Calculated properties

(11-20) alpha-GeTe surface, 4.2 Å thick layer by r2SCAN => ionization potential 4.8 eV
bcc Fe [Im-3m], (110) surface, 9.8 Å film by PBEsol => surface energy 2.9 J/m² [lab value: Fe (bcc, Im-3m): mean surface energy = 2.1 J/m²]
MnNiF₄ [Cmmm, no. 65], neutral Mn antisite on the Ni site (MnNi), 24-atom host supercell, chemical potentials taken from the elemental phases by r2SCAN+rVV10 (remark: doubtful: it includes the strain energy of another functional's geometry) => defect formation energy -1.9 eV
WSSe [R3m, no. 160], sheet, 3-layer slab by PBE+D3(BJ) => calculated band gap 0.5 eV [lab value: WSSe (R3m): optical gap = 1.77 eV (film, 1 layer, 295 K, micro-photoluminescence peak)]
(001) orthorhombic PdSi surface, 12.3 Å thick layer by WC => surface energy 1.9 J/m²
GeSi2N4 [R3m], neutral N vacancy (site 1 of 4), 28-atom cell, from the pure elements by PBE => defect formation energy 2.7 eV
BiSbTe₃ [P2/m, no. 10], sheet, 2-layer slab by PET-OMat-S+D3(BJ) (machine-learned potential) => cleavage energy 0.4 J/m²
Pb₃Hf₂TiO₉ [P3m1, no. 156] by mBJ => mean electron mass 2.10 electron masses
(010) In₃AsSb₂ surface [Imm2, no. 44], 13.8 Å thick layer by PBE0+D3(BJ) => calculated band gap 1.4 eV
InGa₂P₃ [P6₃mc, no. 186] by r2SCAN => lattice constant a 3.946 Å, lattice constant c 19.61 Å, density 4.359 g/cm³, mean distance to the nearest neighbour 2.392 Å, shortest distance between two atoms 2.357 Å
PtCo2Ni [P3m1], Fe substituting for Pt, 11.1% Fe by PBEsol => density of states within about 0.4 eV of the Fermi level 0.980 states/eV per atom, spin polarisation near the Fermi level -55.51 %, net spin moment of the cell 40.78 μB, largest spin moment on one atom 2.592 μB
ThB₆ [Pm-3m, no. 221] by LDA+SOC (remark: doubtful: the k-mesh, or the interpolation on it, may be too coarse) => density of states within about 0.4 eV of the Fermi level 0.244 states/eV per atom
LiPdGa₂ [Fm-3m, no. 225] by rev-vdW-DF2 => density of states within about 0.2 eV of the Fermi level 0.272 states/eV per atom, mean Fermi velocity 9.967 10⁵ m/s
InAlPAs [R3m], (11-20) surface, 6.1 Å film by PBEsol => ionization potential 5.3 eV
wurtzite AlN [P6₃mc, no. 186] by PBE+D3(BJ) => calculated band gap 4.3 eV [lab value: band gap = 5.9 eV (hexagonal, 293 K)]
(001) GeSiN₂O surface [P2₁, no. 4], 9.6 Å thick layer by PBEsol => electron affinity 3.8 eV
VCo3 [I4/mmm], (100) surface, 5.2 Å film by PBEsol (remark: doubtful) => net moment 0.6 μB per atom
MnP-type IrSi [Pnma], (001) surface, 6.3 Å film by PBE => density of states within about 0.2 eV of the Fermi level 0.448 states/eV per atom
(001) WMo₂ surface [Fmmm, no. 69], 13.3 Å thick layer by LDA => surface energy 3.4 J/m²
(11-20) LiBiO₃ surface [R-3c, no. 167], 10.8 Å thick layer by PBE0@PBE => electron affinity 7.1 eV
TaInS2 [P-6m2], (11-20) surface, 9.8 Å film by PBE => work function 4.1 eV
KAlMo2O8 [P-3m1] by PBE => volume 17 Å³ per atom
Bi₂InSbTe₆, Ti replacing Bi (TiBi) (site 2 of 2) in a sheet, substituted fraction x = 1/4 by PBEsol => lattice constant a 4.223 Å, lattice constant b 7.369 Å, height between the outermost atoms 7.519 Å, mean distance from the doped site to its 6 nearest neighbours 2.797 Å, change in area per atom -2.371 %
2H delafossite CuAlO₂, Hg replacing Al (HgAl), substituted fraction x = 1/8 by LDA+U (remark: doubtful: the moment doesn't fit the electron count, so bands are partly filled on this k-mesh) => calculated widest gap near the Fermi level 1.370 eV, calculated gap between filled and empty levels 0.000 eV
(100) CoPtGeSi surface [Pmn2₁, no. 31], 5.2 Å thick layer by PBEsol => surface energy 1.9 J/m²
VFeBi [F-43m, no. 216], W replacing vanadium (W_{V}), substituted fraction x = 1/8 by PBEsol => lattice constant a 5.871 Å, mean distance from the doped site to its 4 nearest neighbours 2.513 Å, change in volume per atom 0.707 %
LaBiO₂I₂ [P4mm, no. 99] by PBE+D4 => calculated smallest direct gap 1.920 eV
(11-20) alpha-NaFeO2-type KBiS₂ surface, 8.2 Å thick layer by LDA => ionization potential 4.6 eV
ZnCdIn₄O₈ [F-43m, no. 216] by WC => mean electron mass 0.17 electron masses
InSbSe₃ [R3m, no. 160], sheet, 2-layer slab by r2SCAN+D4 (remark: doubtful) => ionization potential 6.0 eV
Tl₃AlGa₂Se₅Te [Cm, no. 8] by r2SCAN+D4 => energy of mixing from Tl3Ga3Se5Te and Tl3Al3Se5Te in the Cm structure -3.312 meV/atom
(100) NbWO₄ surface [Cmmm, no. 65], 3.5 Å thick layer by LDA => work function 6.3 eV